Computed values

[r²SCAN] rhombohedral Cd3Zn5Se4Te4 [R3m], -2.25% [0001] uniaxial strain: volume = 27.7 Å³ per atom
[GGA-PBEsol] orthorhombic Sc8BiSbTe6 [Fmm2]: volume = 25.0 Å³ per atom
[r²SCAN] 4H-Ag, +1% [11-20] uniaxial strain: volume = 17.3 Å³ per atom [observed: unstrained Ag (P63/mmc): volume = 18.04 Å³/atom (diffraction)]
[r²SCAN] SnGe4S3Te2 [R3m], +1.6% biaxial strain in the (0001) plane: volume = 24.9 Å³ per atom
[GGA-PBEsol] cubic Sn3P4 [P-43m]: volume = 24.1 Å³ per atom
[HSE] tetragonal TlGa2 [I4/mmm] (remark: doubtful: it relaxed to a cell whose proportions differ from the given one's by over 8%): volume = 22.8 Å³ per atom
[r2SCAN+rVV10] Pb2CdBeTe4 [P3m1]: volume = 35.8 Å³ per atom
[MACE-MPA-0 (machine-learned potential)] trigonal Cu3In2 [P-3m1]: volume = 17.3 Å³ per atom
[PET-OMAD-S (machine-learned potential)] monoclinic Ti10PdPt [C2/m]: volume = 15.9 Å³ per atom
[HSE] tetragonal CaAgAsS4 [I-4]: volume = 28.4 Å³ per atom
[HSE] cubic VCu [Pm-3m]: volume = 12.7 Å³ per atom
[EAM (force field)] orthorhombic Fe2Pd3Pt2Ni [Amm2], -4.5% [010] uniaxial strain: volume = 13.3 Å³ per atom
[GGA-PBEsol] TiO2 [P63/mmc], at 8 GPa: volume = 22.5 Å³ per atom [observed: TiO2 (P42/mnm) at ambient pressure: volume = 10.39 Å³/atom (diffraction)]
[mBEEF] tetragonal ScMnNS [P4/mmm]: volume = 14.2 Å³ per atom
[DFT-LDA] tetragonal RbKBrI [P4/mmm], biaxially strained by -0.8% in the (110) plane: volume = 38.7 Å³ per atom
[rVV10] C20H17N3O3 [P1], at 4 GPa (remark: doubtful: the cell isn't fully relaxed): volume = 8.1 Å³ per atom [observed: C20H17N3O3 (P1) at ambient pressure: volume = 10.45 Å³/atom (293 K, diffraction)]
[MACE-MPA-0+D3(BJ) (machine-learned potential)] monoclinic Ga2Se3S2 [Cm]: volume = 23.5 Å³ per atom
[GGA-PBEsol] cubic CuAg7 [Fm-3m], biaxially strained by -1% in the (100) plane: volume = 15.9 Å³ per atom
[r2SCAN+D3(BJ)] tetragonal I [I4/mmm], external pressure of 2 GPa: volume = 35.0 Å³ per atom [observed: I (Cmce) at ambient pressure: volume = 42.63 Å³/atom (diffraction)]
[r²SCAN] trigonal Rb2CuNiCl6 [P-3m1]: volume = 24.8 Å³ per atom
[rVV10] orthorhombic C4H6N2Te2Ge [Pmmn], external pressure of 1 GPa: volume = 14.7 Å³ per atom
[r²SCAN] monoclinic CsRbK2Pt2Te4 [C2], biaxially strained by +1% in the (010) plane: volume = 35.7 Å³ per atom
[DFT-LDA] tetragonal YScIn6 [P4/mmm]: volume = 22.2 Å³ per atom
[PET-OMAD-S (machine-learned potential)] tetragonal WPd3Cu2 [P4/mmm]: volume = 13.6 Å³ per atom
[r²SCAN] tetragonal SrCaCo4C4 [I422]: volume = 15.1 Å³ per atom
[SevenNet-0 (machine-learned potential)] PuF3 [P63/m]: volume = 16.3 Å³ per atom
[SG4] trigonal Ni2In3 [P-3m1], +1.2% [0001] uniaxial strain: volume = 17.5 Å³ per atom [observed: unstrained Ni2In3 (P-3m1): volume = 17.65 Å³/atom (diffraction)]
[r²SCAN] Y2Zn2Cu [C2/m]: volume = 20.5 Å³ per atom
[rev-vdW-DF2] trigonal TaW3S7Se [P3m1]: volume = 18.6 Å³ per atom
[GGA-PBEsol] monoclinic K2AcBiSe4 [P2/m]: volume = 31.7 Å³ per atom
[HSE06+D3] bcc Ar [Im-3m]: volume = 44.0 Å³ per atom
[PET-OMat-S (machine-learned potential)] SrO2 [Pnma]: volume = 17.7 Å³ per atom [observed: SrO2 (I4/mmm): volume = 13.76 Å³/atom (diffraction)]